Simulation summary

With HSE06, we obtain for α-Na₂IrO₃ a μ_spin(Ir) of 0.49 μB. Measurements on it find an ordered moment of 0.22 μB (single crystal, for Ir, single-crystal neutron diffraction).